{"formula": "Sc2Cu2S2TeSe", "sg": "No. 8", "xc": "SCAN", "remark": "doubtful: it includes the strain energy of another functional's geometry", "formation energy from the elements [eV/atom]": -1.26}
{"formula": "La2CoNi5Cu4", "sg": "No. 65", "xc": "PBEsol+DMFT", "long-time d-shell moment in the paramagnet (maximum over sites) [μ_B]": 1.033, "largest instantaneous d-shell magnetic moment [μ_B]": 1.635, "quasiparticle mass enhancement factor m*/mb": 2.109}
{"formula": "Na2LiWO3F3", "sg": "No. 146", "xc": "DFT (PBEsol)", "average electron effective mass [m₀]": 2.94}
{"formula": "CaIrMnSi2", "sg": "No. 119", "xc": "MACE-MPA-0 (machine-learned potential)", "volume per atom [Å³ per atom]": 16.7}
{"formula": "Li2MgSnSe4", "sg": "No. 10", "xc": "DFT (PBEsol)", "isotropic shear modulus μ (Hill approximation) [GPa]": 27.87, "Hill-averaged Young's modulus [GPa]": 68.95, "Poisson's ratio (Voigt–Reuss–Hill average)": 0.237, "polycrystalline longitudinal sound velocity [km/s]": 4.104, "transverse sound velocity vt of the polycrystalline aggregate [km/s]": 2.409, "θD from the mean sound velocity [K]": 290.8}
{"formula": "SrPt2Cd3", "sg": "No. 191", "xc": "DFT (r2SCAN)", "formation energy from the elements [eV/atom]": -0.52}
{"formula": "H2HgNCl", "sg": "No. 51", "xc": "SCAN+rVV10", "volume per atom [Å³ per atom]": 14.9}
{"formula": "MoSe2", "sg": "P63mc", "xc": "r2SCAN+rVV10", "remark": "without LO-TO splitting", "top zone-centre optical mode [cm^-1]": 303, "experimental value": "MoSe2 (bilayer, P63/mmc): highest zone-centre phonon = 354 cm⁻¹ (few layers, 2 layers, 4 K, near-resonant Raman)"}
{"formula": "MgSnO3", "sg": "No. 62", "xc": "DFT (PBEsol)", "lowest ω_opt(Γ) (< 0 if imaginary) [cm^-1]": -147.5, "average high-frequency dielectric constant": 4.236, "long-wavelength index of refraction (isotropic average)": 2.058}
{"formula": "Cs2Rb2K3NaS4", "sg": "No. 42", "xc": "hybrid DFT (HSE06)", "calculated Eg (direct) [eV]": 3.191}
{"formula": "MgPdGa", "sg": "No. 187", "xc": "WC", "average DOS within approximately ±0.2 eV of the Fermi level [states/eV per atom]": 0.276, "mean Fermi speed [10⁵ m/s]": 9.097}
{"formula": "BeZn4SSe4", "sg": "No. 160", "xc": "DFT (PBEsol)", "formation energy from the elements [eV/atom]": -0.70}
{"formula": "hexagonal CdTe", "case": "+4.5% shear strain between [11-20] and [1-100]", "xc": "mBEEF", "strain-induced change in total energy [meV/atom]": 3.129, "shear component of the stress tensor [GPa]": 0.624}
{"formula": "KOsF6", "sg": "No. 148", "xc": "vdW-DF-cx", "highest spin moment of any atom [μ_B]": 1.966}
{"formula": "wurtsalt ZnZrN2", "case": "at 10 GPa", "xc": "DFT (PBEsol)", "volume per atom [Å³ per atom]": 11.5}
{"formula": "Fr2BaCl4", "sg": "I4/mmm", "xc": "DFT (PBEsol)", "calculated Eg (direct) [eV]": 4.353}
{"formula": "Ti2TaSi3", "sg": "No. 47", "xc": "DFT (PBEsol)", "remark": "doubtful", "isotropically averaged Drude plasma energy [eV]": 6.047}
{"formula": "CdZr2N", "sg": "No. 160", "xc": "DFT (PBEsol)", "lowest ω_opt(Γ) (< 0 if imaginary) [cm^-1]": 86.92, "ab-plane electron-phonon resistivity at 300 K [μΩ cm]": 26.61, "phonon contribution to the c-axis resistivity at 300 K [μΩ cm]": 40.55, "electron-phonon coupling constant λ": 0.367, "electronic mean free path at T = 300 K [nm]": 5.567}
{"formula": "Y2AgGa", "sg": "P4/mmm", "xc": "DFT (PBEsol)", "average DOS within approximately ±0.2 eV of the Fermi level [states/eV per atom]": 0.689, "mean Fermi speed [10⁵ m/s]": 3.562, "isotropic shear modulus μ (Hill approximation) [GPa]": 33.95, "Hill-averaged Young's modulus [GPa]": 88.23, "C11 [GPa]": 103.0, "C12 [GPa]": 51.51}
{"formula": "rhombohedral Al4C3", "case": "+2% uniaxial strain along [11-20]", "xc": "hybrid DFT (HSE06)", "calculated Eg [eV]": 1.91, "experimental value": "unstrained Al4C3 (R-3m): band gap = 3.0 eV (approximate value)"}
{"formula": "Be3N2", "sg": "No. 194", "case": "+2.4% biaxial strain in the (0001) plane, other dimensions held", "xc": "DFT (r2SCAN)", "remark": "without LO-TO splitting", "top zone-centre optical mode [cm^-1]": 1116}
{"formula": "L11 PtPd", "xc": "PET-OMAD-S (machine-learned potential)", "volume per atom [Å³ per atom]": 14.7}
{"formula": "SrCa3Ag6Ga2", "sg": "No. 160", "xc": "optB88-vdW", "average DOS within approximately ±0.4 eV of the Fermi level [states/eV per atom]": 0.493}
{"formula": "Hf2TiV3In2C2", "sg": "No. 69", "xc": "hybrid DFT (HSE06)", "remark": "doubtful: the cell and its end members may not have kept one structure", "ΔH_mix relative to HfTi2InC (P4/mmm) and HfV2InC (P4/mmm) [meV/atom]": -15.94}
{"formula": "KRbMg2As2", "sg": "No. 99", "xc": "PBEsol+D3", "calculated Eg (direct) [eV]": 1.243}
{"formula": "PdAuAgSn", "sg": "No. 119", "xc": "PET-OMat-S (machine-learned potential)", "remark": "doubtful: it relaxed to a cell whose proportions differ from the given one's by over 8%", "C44 [GPa]": 38.28, "Poisson's ratio (Voigt–Reuss–Hill average)": 0.433, "polycrystalline longitudinal sound velocity [km/s]": 3.195, "transverse sound velocity vt of the polycrystalline aggregate [km/s]": 1.096, "θD from the mean sound velocity [K]": 140.6}
{"formula": "1T-VTe2", "xc": "PBEsol+DMFT", "long-time d-shell moment in the paramagnet (maximum over sites) [μ_B]": 1.089, "largest instantaneous d-shell magnetic moment [μ_B]": 2.157, "quasiparticle mass enhancement factor m*/mb": 2.083}
{"formula": "K2BaSrI6", "sg": "No. 146", "xc": "MACE-MPA-0 (machine-learned potential)", "formation energy from the elements [eV/atom]": -1.79}
{"formula": "MgGa2Se4", "sg": "No. 63", "xc": "rMS-RPBEl", "remark": "doubtful: it includes the strain energy of another functional's geometry", "formation energy from the elements [eV/atom]": -0.50}
{"formula": "Zr2InAlC", "sg": "No. 123", "xc": "vdW-DF-cx", "average DOS within approximately ±0.2 eV of the Fermi level [states/eV per atom]": 0.655}
{"formula": "HfNbAl4", "sg": "F-43m", "xc": "DFT (r2SCAN)", "formation energy from the elements [eV/atom]": -0.44}
{"formula": "Sn3CSi", "sg": "No. 160", "xc": "DFT (r2SCAN)", "volume per atom [Å³ per atom]": 23.6}